{"formula": "titanium hafnium oxide (TiHfO4)", "sg": "Cmmm, #65", "case": "(001) biaxial strain, ε = +1.6%", "xc": "HSE06 hybrid DFT", "calculated direct gap Eg,dir [eV]": 3.823}
{"formula": "hafnium zirconium oxide (Hf3ZrO8)", "sg": "Pmm2, #25", "case": "+1% uniaxial strain parallel to [001]", "xc": "PET-MAD-S 1.6 (machine-learned potential)", "strain-induced change in total energy [meV/atom]": 1.068, "uniaxial stress σ (positive in tension) [GPa]": 2.966}
{"formula": "zinc zirconium titanium oxide (Zn2ZrTiO6)", "sg": "C2/m, #12", "case": "(001) biaxial strain, ε = +2%", "xc": "PET-OMat-S (machine-learned potential)", "volume per atom [Å^3/atom]": 13.1}
{"formula": "P4O3S3", "sg": "C2", "xc": "PBE+D3(BJ)", "remark": "without LO-TO splitting", "highest-frequency Γ mode without LO–TO splitting [cm-1]": 777}
{"formula": "ZrSnSe3Te", "sg": "P21/m, #11", "xc": "PBE+D3(BJ)", "ρ [g/cm3]": 5.968, "average nearest-neighbour interatomic distance [angstrom]": 2.716, "a-axis length [angstrom]": 9.176, "cell length b [angstrom]": 3.796, "lattice parameter c [angstrom]": 9.208, "interaxial angle β in the conventional cell [degrees]": 94.60}
{"formula": "Al2Se3 (dialuminum triselenide)", "sg": "R3, #146", "measured": "Al2Se3 (wurtzite, P63mc): band gap = 3.1 eV (298 K)", "xc": "PBE0@PBE", "calculated VBM–CBM gap [eV]": 2.69}
{"formula": "magnesium cadmium telluride (MgCdTe2)", "sg": "P3m1, #156", "case": "4 GPa", "xc": "HSE06@PBE", "calculated direct gap Eg,dir [eV]": 2.423}
{"formula": "NiB", "sg": "P63/mmc", "case": "+3% biaxial strain in the (0001) plane, other dimensions held", "xc": "RPBE", "near-Fermi-level density of states (DOS, window half-width ≈ 0.2 eV) [states/eV per atom]": 0.598, "mean Fermi velocity ⟨vF⟩ [10⁵ m/s]": 3.518, "strain-induced change in total energy [meV/atom]": 19.62, "average in-plane stress (tensile positive) [GPa]": 11.65}
{"formula": "indium gallium antimonide (In2Ga3Sb5)", "sg": "Imm2, #44", "xc": "r2SCAN meta-GGA", "maximum first-shell bond length around gallium [angstrom]": 2.694}
{"formula": "NiCuAl2", "sg": "R3m", "xc": "PET-OMat-S (machine-learned potential)", "softest optical mode frequency at q = 0 (negative if unstable) [cm-1]": 91.34}
{"formula": "intermetallic RhPt", "sg": "R-3m, #166", "case": "(0001) biaxial strain, ε = +1.6%", "xc": "GGA-PBEsol", "near-Fermi-level density of states (DOS, window half-width ≈ 0.2 eV) [states/eV per atom]": 1.665, "mean Fermi velocity ⟨vF⟩ [10⁵ m/s]": 4.293, "average in-plane stress (tensile positive) [GPa]": 7.457}
{"formula": "fluorite cadmium difluoride", "sg": "Fm-3m, #225", "measured": "volume = 13.03 Å³/atom (diffraction)", "xc": "GGA-PBEsol", "volume per atom [Å^3/atom]": 13.1}
{"formula": "Zn2SSe", "sg": "P-4m2, #115", "case": "(001) biaxial strain, ε = +2.25%", "xc": "LAK", "strain-induced change in total energy [meV/atom]": 4.299, "average in-plane stress (tensile positive) [GPa]": 1.559}
{"formula": "Fe7CoPdNi5", "sg": "P4mm", "case": "-1.5% biaxial strain in the (001) plane", "xc": "WC", "near-Fermi-level density of states (DOS, window half-width ≈ 0.4 eV) [states/eV per atom]": 0.951, "near-EF spin polarization [%]": -16.46, "max. atomic spin moment ms [μB]": 2.615}
{"formula": "yttrium gold antimonide (Y3Au3Sb4)", "sg": "I-43d, #220", "case": "(001) biaxial strain, ε = +2.4%", "xc": "r2SCAN meta-GGA", "average electron effective mass [m₀]": 0.27}
{"formula": "B1 lead monotelluride", "case": "-0.75% uniaxial strain parallel to [111]", "xc": "GGA-PBE", "strain-induced change in total energy [meV/atom]": 0.236, "uniaxial stress σ (positive in tension) [GPa]": -0.280}
{"formula": "HfSiC2", "sg": "P3m1", "xc": "SevenNet-0 (machine-learned potential)", "C44 [GPa]": 37.21, "ν_VRH": 0.363}
{"formula": "VAlO3", "sg": "R32", "case": "+1% uniaxial strain along [11-20]", "xc": "MACE-MPA-0 (machine-learned potential)", "strain-induced change in total energy [meV/atom]": 0.668, "uniaxial stress σ (positive in tension) [GPa]": 2.240}
{"formula": "NiPt7Ge4Si4", "sg": "Pm, #6", "case": "(001) biaxial strain, ε = +0.5%", "xc": "GGA-PBE", "a-axis length [angstrom]": 5.711, "cell length b [angstrom]": 3.659, "lattice parameter c [angstrom]": 12.13, "ρ [g/cm3]": 11.97, "average nearest-neighbour interatomic distance [angstrom]": 2.443, "shortest Ge–neighbor distance in the first coordination shell [angstrom]": 2.496}
{"formula": "rubidium silver iodide (RbAgI2)", "sg": "P-3m1, #164", "case": "3 GPa", "xc": "r2SCAN meta-GGA", "remark": "without LO-TO splitting", "highest-frequency Γ mode without LO–TO splitting [cm-1]": 121}
{"formula": "GeSiO4", "sg": "Immm, #71", "xc": "SevenNet-0+D3(BJ) (machine-learned potential)", "ΔE relative to the P-421m configuration [meV/atom]": 3.539}
{"formula": "Ga5AlN6", "sg": "R3", "case": "+1% uniaxial strain along [0001]", "xc": "PBEsol+D3(BJ)", "average electron effective mass [m₀]": 0.19}
{"formula": "Bi2RuVO6", "sg": "P4/mmm", "case": "at 12 GPa", "xc": "vdW-DF-C09", "near-Fermi-level density of states (DOS, window half-width ≈ 0.2 eV) [states/eV per atom]": 0.608, "near-EF spin polarization [%]": 45.88, "max. atomic spin moment ms [μB]": 0.820}
{"formula": "ZnCO3 (zinc(II) carbonate)", "sg": "R-3c, #167", "case": "at the lattice parameters of CdCO3", "xc": "GGA-PBEsol", "average electron effective mass [m₀]": 0.54}